Simulation summary

According to PBE, a (110) surface slab of TaV₄ (about 8 Å thick ({321} on the underlying cubic axes)) has a work function of 4.20 eV.
At the PBEsol level, a (010) slab of Ti₂HfCN₂ (space group Imm2) (8.7 Å film) shows a work function of 3.07 eV.
At the PBE level, a (101̄0) slab of PdAuSn₂ (space group P3̄m1) (10.8 Å film) shows a work function of 4.24 eV.
According to PBEsol, the (010) surface of NbWMo (space group Fmm2) (11.4 Å film) has a work function of 4.66 eV.
At the PBEsol level, a (001) surface slab of TiRuGe (about 12 Å thick (on the ordered crystal's own axes), with Ta for the outermost Ti) shows a work function of 3.74 eV.
According to LDA, the (010) surface of NiAuSn8 (space group C222) (17.1 Å film) has a work function of 4.30 eV.
According to LDA, the (001) surface of HfGe2 (space group Cmcm) (9.3 Å film) has a work function of 4.47 eV.
At the PBEsol level, a (111) slab of CaF2-type CoSi₂ (15.3 Å film) shows a work function of 5.16 eV. When CoSi2 (Fm-3m) is measured, the work function is 4.4 eV.
At the rev-vdW-DF2 level, a (010) slab of Ta₃CN₂ (space group Amm2) (9.1 Å film) shows a work function of 4.72 eV.
At the r²SCAN+D3(BJ)-ATM+SOC level, a sheet of TaSnS2Se2 (space group Pm) (2 layers) shows a work function of 5.50 eV.
According to PBE, a (001) slab of CoPtSi₂ (space group P2₁) (14.1 Å film) has a work function of 4.96 eV.
According to r²SCAN, a (112̄0) slab of Zr₂CS MAX phase (5.1 Å film) has a work function of 3.27 eV.
According to r²SCAN+D3(BJ), a (112̄0) slab of Ca₂N (space group R3̄m) (8.9 Å film) has a work function of 2.25 eV. When Ca2N (R-3m) is measured, the work function is 3.5 eV (photoemission).
According to LDA, a (0001) surface slab of ScCd₃ (about 10 Å thick, with Ag for the outermost Cd) has a work function of 4.12 eV.
At the PBEsol level, a (001) slab of Zn₂Al₃ (space group C2/m) (6.0 Å film) shows a work function of 4.26 eV.
According to PBE, a two-dimensional crystal of CoSBr (space group Pmmn) (1 layer) has a work function of 5.83 eV.
At the PBE level, a (110) surface slab of Mo (about 9 Å thick) shows a work function of 4.59 eV.
At the optB88-vdW level, the (001) surface of CrB-type CaSi (space group Cmcm) (11.7 Å film) shows a work function of 3.64 eV.
According to PBEsol, the (111) surface of IrSn2 (space group Fm-3m) (11.0 Å film) has a work function of 4.47 eV.
According to r²SCAN+rVV10, a two-dimensional crystal of Fe₂PCl (space group P4mm) (2 layers) (remark: doubtful) has a work function of 3.55 eV.
According to r²SCAN, the (100) surface of SrZrAg2Ga2 (space group Imm2) (4.3 Å film) has a work function of 3.30 eV.
At the optB88-vdW level, a (101̄1) slab of B₆P (space group R3̄m) (9.5 Å film) shows a work function of 5.88 eV.
According to LDA, a (100) slab of Y₂Sc₂InN₅ (space group C2/m) (19.1 Å film) has a work function of 3.61 eV.
According to PBE, the (11-20) surface of TiWC (space group P3m1) (4.5 Å film) has a work function of 3.60 eV.
According to PBEsol, a (100) surface slab of HfSi (about 14 Å thick) has a work function of 2.83 eV.
At the r²SCAN+rVV10 level, a (100) slab of Ti₂PtNiSi₂ (space group Pmn2₁) (3.7 Å film) shows a work function of 4.48 eV.
According to HSE06, a (100) slab of Hf₂PbSi (space group Pmn2₁) (7.9 Å film) has a work function of 3.75 eV.
At the PBEsol level, the (100) surface of W2MoSi6 (space group C2/m) (15.6 Å film) shows a work function of 4.52 eV.
According to PBEsol, a (110) slab of TiWSi₄ (space group F222) (4.0 Å film) has a work function of 4.22 eV.
At the PBEsol level, the (001) surface of NiB (space group Cmcm) (10.4 Å film) shows a work function of 5.33 eV.
According to PBE, a (101̄1) slab of Ni₃S₂ (space group R32) (8.1 Å film) has a work function of 4.63 eV.
According to PBEsol, a (100) slab of Ta₂CN (space group Imm2) (6.0 Å film) has a work function of 4.42 eV.